Computed values

When Ni5InP [P4/mmm, No. 123] is calculated with DFT-HSE06, the N(E) within ~0.4 eV of EF is 0.170 states/eV per atom.
When PdPtNi2GeTi [P4mm, No. 99] is calculated with TPSS (remark: doubtful: it includes the strain energy of another functional's geometry), the mixing energy relative to Pd2Ni2GeTi and Pt2Ni2GeTi in the P4mm structure is 23.81 meV/atom.
When ordered PbSn2Zn0.5Hg0.5Se4 [C2/m, No. 12] is calculated with DFT-HSE06, the calculated electronic band gap is 0.00 eV.
When a (010)-oriented surface of ordered Mg0.4Cd0.6S0.2Te0.8 [Cm, No. 8] (6.7 Å thick film) is calculated with WC, the EA is 3.66 eV.
We ran rev-vdW-DF2 on SrPtCuAl5 [Imm2, No. 44] (remark: doubtful: it includes the strain energy of another functional's geometry) and found that its formation energy per atom is -0.58 eV/atom.
When CaAuInGa [Cmc21, No. 36] is calculated with PET-OMat-S (machine-learned potential) (remark: without LO-TO splitting), the top zone-centre optical mode is 179 cm^-1.
We ran DFT-r2SCAN on Cu2GeSTeSe [P1] and found that its average volume per atom is 22.1 Å^3/atom.
We ran OFR2 on a (10-11)-oriented film of AuAg4 (~10 Å thick ({733} of the parent cubic lattice), outermost Ag replaced by In) and found that its N(E) within ~0.2 eV of EF is 0.328 states/eV per atom.
When Zr incorporated on the Ba sublattice (Zr(Ba)) in rhombohedral barium bismuth oxide (on 1 of 8 sublattice sites) is calculated with GAM (remark: doubtful: it includes the strain energy of another functional's geometry), the energy of substitution is -1.53 eV.
When a (11-20)-oriented surface of Co5NiCu [R3m, No. 160] (4.9 Å thick film) is calculated with DFT-PBEsol, the WF is 4.52 eV.
When a neutral N vacancy defect (Vac(N)) (next to 4 Hf and 2 Sc) in ScHf3N2 [P-3m1, No. 164] (calculated in a cell of 36 atoms) is calculated with DFT-r2SCAN, the N(E) within ~0.4 eV of EF is 0.636 states/eV per atom.
We ran DFT-PBEsol on LaPd3In2 [P63/mmc, No. 194] and found that its formation energy per atom is -0.70 eV/atom.
When a (010)-oriented surface of AgCoF4 [Cmmm, No. 65] (10.9 Å thick film) is calculated with PBEsol+U (remark: not the ground state; doubtful: it includes the strain energy of another functional's geometry), the specific surface energy is 0.26 J/m².
When Ca3SiO [Pm-3m] is calculated with rMS-RPBEl, the average volume per atom is 21.7 Å^3/atom. Experiment gives Ca3SiO (Pnma) a volume of 20.98 Å³/atom (diffraction).
When the (10-11) surface of In3Se2 [R-3m] (10.5 Å film) is calculated with DFT-PBEsol, the N(E) within ~0.2 eV of EF is 0.287 states/eV per atom.
When the (100) surface of Pd4CuSn [C2/m] (9.0 Å film) is calculated with DFT-PBEsol (remark: doubtful), the N(E) within ~0.2 eV of EF is 0.415 states/eV per atom.
When NiSi2 [Fm-3m] is calculated with DFT (LDA), the N(E) within ~0.4 eV of EF is 0.274 states/eV per atom.
We ran PBEsol+D3(BJ) on a (010)-oriented surface of GaAlS2Se [Cm, No. 8] (11.2 Å thick film) (remark: doubtful: it includes the strain energy of another functional's geometry) and found that its specific surface energy is 0.60 J/m².
We ran DFT-PBEsol on neutral interstitial In (In(i)) in ordered Sc0.125In0.75Ga0.125N [Pm, No. 6] (calculated in a cell of 32 atoms) and found that its calculated energy gap between occupied and unoccupied states is 0.000 eV.
When a (11-20)-oriented surface of Cs2KI3 [P-3m1, No. 164] (5.2 Å thick film) is calculated with DFT-HSE06, the ionization potential (IP) is 6.07 eV.
When a (010)-oriented film of AuAg4Sn (approximately 9 Å thick, indexed in the ordered unit cell, with Ga on the outermost Sn sites) is calculated with PBEsol+D3, the WF is 4.26 eV.
When Fr3KBr4 [Cmmm, No. 65] is calculated with DFT-r2SCAN (remark: doubtful), the hole effective mass (harmonic mean over directions) is 1.436 m_0.
When P incorporated on the Sb sublattice (P(Sb)) (site 3 of 4) in ordered In0.6Al0.4As0.2Sb0.8 [C2, No. 5] (on 1 of 12 sublattice sites) is calculated with DFT (LDA) (remark: doubtful: it includes the strain energy of another functional's geometry), the energy of substitution is -0.45 eV.
We ran PBEsol+DMFT on LaCo2Pt3 [Cmmm, No. 65] and found that its maximum long-time d-shell magnetic moment in the paramagnetic phase is 1.294 μB, its instantaneous d-shell moment (maximum over sites) is 1.781 μB and its quasiparticle mass enhancement factor m*/mb is 3.095.